Calculations on a sheet of CdGeI6 with WC yield a computed lowest direct bandgap of 0.387 eV.
With HSE06@PBE, we obtain for trigonal Se in P3₂21 a computed lowest direct bandgap of 1.082 eV. Measurements on it find a smallest direct gap of 1.95 eV (at an unstated temperature).
With PBE0, we obtain for zinc blende HfC a computed lowest direct bandgap of 1.554 eV.
Calculations on MgZn₂SeTe₂ in P3m1 with GGA-PBE yield a computed lowest direct bandgap of 0.547 eV.
Calculations on InAl₂As₂Sb in Cm (with the lattice vectors of GaAl₂As₂Sb) with HSE06@PBE yield a computed lowest direct bandgap of 1.669 eV.
Calculations on Pb₂HfTiO₆ in P4mm with PBE+U yield a computed lowest direct bandgap of 2.697 eV.
Calculations on alpha-CsPbI3 in Pm-3m with r2SCAN+rVV10 yield a computed lowest direct bandgap of 1.773 eV.
Calculations on NbVO5 in Cm (+6.75% shear strain between [010] and [100]) with HSE06 yield a computed lowest direct bandgap of 3.319 eV.
Calculations on TiSn3S6Se2 in Cm (-1.2% biaxial strain in the (001) plane) with GGA-PBEsol (remark: doubtful: the gap is so narrow that the bands may be crossed or inverted) yield a computed lowest direct bandgap of 0.162 eV.
With PBEsol+D3, we obtain for InGaS2 in P-6m2 (at 1 GPa) a computed lowest direct bandgap of 1.049 eV.
Calculations on β-SiC with GFN1-xTB (tight binding) yield a computed lowest direct bandgap of 3.830 eV. When SiC (F-43m) is measured, the smallest direct gap is 6.0 eV (3C, 298 K).
With HSE06@PBE, we obtain for HfSiO₄ in P2 a computed lowest direct bandgap of 6.408 eV.
Calculations on γ-HMnO₂ with GGA-PBEsol (remark: doubtful: the k-points may have missed a band edge, or a crossing of bands) yield a computed lowest direct bandgap of 0.867 eV.
With r²SCAN, we obtain for TiF2Br2 in Cmmm a computed lowest direct bandgap of 0.882 eV.
With PBE0@PBE, we obtain for WO₂Br₂ in Pmma a computed lowest direct bandgap of 2.612 eV.
With GLLB-SC, we obtain for InSbSe₂Te in R3m ((0001) in-plane biaxial strain of +2%) a computed lowest direct bandgap of 0.540 eV.
Calculations on Cd₂Sb₂O₇ in C2/m with GGA-PBE yield a computed lowest direct bandgap of 1.455 eV.
Calculations on quartz-type BPO₄ ((0001) in-plane biaxial strain of +2%) with HSE06@PBE yield a computed lowest direct bandgap of 9.236 eV.
Calculations on CuPt-type InGaAs₂ ((0001) in-plane biaxial strain of +3%) with GGA-PBE (remark: doubtful: the gap is so narrow that the bands may be crossed or inverted) yield a computed lowest direct bandgap of 0.108 eV. As measured, Ga0.5In0.5As (alloy, F-43m) has a band gap of 0.72 eV (polycrystal, 300 K, direct, n = 5e16 to 2.5e18 cm-3, photoconductivity).
Calculations on Y₃GeN₃O₂ in Fmm2 ((001) in-plane biaxial strain of +1.5%) with HSE06@PBE yield a computed lowest direct bandgap of 3.769 eV.
Calculations on Y3LuO6 in R3 with HSE06 yield a computed lowest direct bandgap of 6.087 eV.
Calculations on Bi₂S₃ in R3̄m with HSEsol yield a computed lowest direct bandgap of 0.994 eV. As measured, Bi2S3 (Pnma) has a smallest direct gap of 1.7 eV (electrodeposited film).
Calculations on KBiHf₂O₆ in P4/mmm with PBE+rVV10L yield a computed lowest direct bandgap of 2.751 eV.
Calculations on ZnHgSSe in R3m (+2% strain along [112̄0], no Poisson relaxation) with HSE06@PBE yield a computed lowest direct bandgap of 1.137 eV.